Computed values

compound & symmetry & case & observed & functional & remark & result \\
\hline
Ca7LaAg16Te16 & P-3m1 & - & - & HSEsol & - & E_form -0.81 eV per atom \\
monoclinic YGeTe3(401) & C2/m, No. 12 & - & - & r2SCAN+rVV10 & perhaps lowered by a distortion & surface energy γ 0.21 J/m2 \\
tetragonal Ti4SnO10 & P4_2/mnm, No. 136 & - & - & G0W0@r2SCAN & - & calculated minimum direct gap minus fundamental gap from G0W0, excluding exciton binding 0.00 eV \\
orthorhombic Ca3AsN & Pnma, No. 62 & - & - & r2SCAN+rVV10 & - & E_form -1.33 eV per atom \\
MgNb3Ru4 & I4/mmm & - & - & RPBE & - & ΔE_H (RPBE) -0.72 eV; ΔE_N (RPBE) -1.50 eV; RPBE adsorption energy of H relative to that of N 0.784 eV \\
tetragonal Fe3Pd2(101) & I4/mmm, No. 139 & - & - & DFT-r2SCAN & - & surface energy γ 2.01 J/m2 \\
cubic Pb15BiSe16 & Im-3m, No. 229 & - & - & r2SCAN+rVV10 & - & E_form -0.63 eV per atom \\
monoclinic Y2Si2O7 (yttrium disilicate) & P2_1/m, No. 11 & - & - & DFT-HSE06 & - & calculated band gap 7.10 eV \\
trigonal MgNb2Ru3(0001) & P-3m1, No. 164 & - & - & DFT-r2SCAN & - & WF 3.81 eV \\
monoclinic Na2Sn(C2O4)2 & C2/c, No. 15 & - & - & DFT-r2SCAN & - & density 3.00 g/cm³; energy above the lowest-energy combination of other phases 88 meV atom⁻¹; cohesive energy per atom 5.36 eV per atom \\
triclinic Ta7Nb8IrC16 & P-1, No. 2 & - & - & DFT-r2SCAN & - & compression modulus 312 GPa \\
MnRuAs & P-62m & neutral Mn vacancy & - & DFT-r2SCAN & - & M_tot(with vacancy) − M_tot(pristine) -4.14 Bohr magnetons \\
monoclinic Ba3IrIn & P2_1/c, No. 14 & - & - & DFT-r2SCAN & - & elastic shear modulus 8 GPa; Young's modulus E 19 GPa \\
orthorhombic Sr3Pd4In4 & Immm, No. 71 & - & - & RPBE & - & ΔE_H (RPBE) -0.18 eV \\
Hf4PdCu & Cmmm & - & - & DFT-r2SCAN & - & E_form -0.33 eV per atom \\
Nb2Fe3Ga & P63/mmc & - & - & DFT-r2SCAN & - & density 8.43 g/cm³; energy above the lowest-energy combination of other phases 7 meV atom⁻¹; cohesive energy per atom 5.14 eV per atom; density of states at the Fermi level 0.98 per eV per atom \\
NP-LaPtSn(210) & - & - & - & r2SCAN+rVV10 & - & WF 3.36 eV \\
orthorhombic GeTe (germanium telluride) & Pnma, No. 62 & - & GeTe (R3m): formation enthalpy -7.8 kcal/mol (298 K) & r2SCAN+D4 & - & E_form -0.02 eV per atom \\
monoclinic Pt2Se3 & C2/m, No. 12 & - & - & DFT-r2SCAN & - & E_form -0.28 eV per atom \\
hexagonal tantalum disilicide(11-22) & - & - & - & DFT-r2SCAN & - & surface energy γ 2.29 J/m2 \\
KCaI3 & Cmcm & - & - & DFT-HSE06 & - & calculated band gap 4.68 eV \\
GeNb3Te6 & Pnma & - & - & r2SCAN+rVV10 & - & exfoliation energy per unit area 22.84 meV Å⁻² \\
orthorhombic Sr2PbO4 (strontium orthoplumbate) & Pbam, No. 55 & - & optical gap 1.75 eV (roughly, at room temperature, by diffuse reflectance, on a powder) & DFT-HSE06 & - & calculated band gap 2.63 eV \\
tetragonal Ti5Si2Sb & I4/mcm, No. 140 & - & - & DFT-r2SCAN & - & volume 16.4 Å³ per atom \\